First-principles data

r2SCAN meta-GGA gives KRh2P2 (space group I4/mmm, #139) a heat of formation of -0.9 eV atom⁻¹.

r2SCAN meta-GGA gives CaPdSn2 (space group Cmcm, #63) a heat of formation of -0.7 eV atom⁻¹.

Experiment gives LiF (Fm-3m) a formation enthalpy of -616.9 kJ/mol, or -3.197 eV/atom (298 K, NIST-JANAF thermochemical tables). r2SCAN+rVV10 predicts that LiF (space group Immm) has a heat of formation of -3.1 eV atom⁻¹.

r2SCAN+rVV10 gives CaNiGa2 (space group Cmcm, #63) a heat of formation of -0.5 eV atom⁻¹.

r2SCAN meta-GGA gives TlAtF6 (space group Cmme, #67) a heat of formation of -1.9 eV atom⁻¹.

r2SCAN meta-GGA predicts that Cs2SrThO4 (space group P2/m, #10) has a heat of formation of -2.8 eV atom⁻¹.

r2SCAN+U gives Rb2KCrO4 (space group P21, #4) a heat of formation of -2.0 eV atom⁻¹.

r2SCAN meta-GGA predicts that MgNiRh2B (space group P4/mbm) has a heat of formation of -0.5 eV atom⁻¹.

GGA-PBE predicts that UMnB4 (space group Cmmm) has a heat of formation of -0.6 eV atom⁻¹.

GGA-PBE predicts that ScTa2W3Pt2 (space group P4/mmm, #123) has a heat of formation of -0.4 eV atom⁻¹.

r2SCAN meta-GGA gives SrMgIn3 (space group I-4m2, #119) a heat of formation of -0.4 eV atom⁻¹.

r2SCAN meta-GGA predicts that Na4CrSe2Br3 (space group R-3m, #166) has a heat of formation of -1.5 eV atom⁻¹.

r2SCAN meta-GGA gives Sr3CaSn2 (space group P42/mcm) a heat of formation of -0.7 eV atom⁻¹.

r2SCAN+rVV10 gives CsTl2ScCl6 (space group F-43m) a heat of formation of -2.0 eV atom⁻¹.

r2SCAN+U+rVV10 gives Co2(PO4)Cl (space group I41/amd, #141) a heat of formation of -1.7 eV atom⁻¹.

As measured, AlAsO4 (P3121) has a formation enthalpy of -1431.1 kJ/mol (298.15 K). r2SCAN meta-GGA gives aluminum orthoarsenate (space group Cmmm, #65) a heat of formation of -2.2 eV atom⁻¹.

r2SCAN meta-GGA predicts that Ni3US4 (space group Pm-3n) has a heat of formation of -0.9 eV atom⁻¹.

r2SCAN meta-GGA predicts that NaVSiO5 (space group Cc, #9) has a heat of formation of -2.6 eV atom⁻¹.

HSE06+D3 predicts that SrGeOTeS (space group P212121, #19) has a heat of formation of -1.5 eV atom⁻¹.

r2SCAN meta-GGA predicts that CaPbV2O6 (space group I4mm, #107) has a heat of formation of -2.5 eV atom⁻¹.

In the lab, K3Sb (hexagonal DO18, P63/mmc) shows a formation enthalpy of -188 kJ/mol (298 K). GGA-PBE predicts that cubic tripotassium antimonide (space group Fm-3m, #225) has a heat of formation of -0.4 eV atom⁻¹.

r2SCAN meta-GGA predicts that VAuAl (space group P63/mmc) (no spin) has a heat of formation of -0.2 eV atom⁻¹.

r2SCAN+rVV10 gives FrCaI3 (space group Pnma, #62) a heat of formation of -1.8 eV atom⁻¹.

r2SCAN+rVV10 predicts that SrRuP (space group P213, #198) has a heat of formation of -0.8 eV atom⁻¹.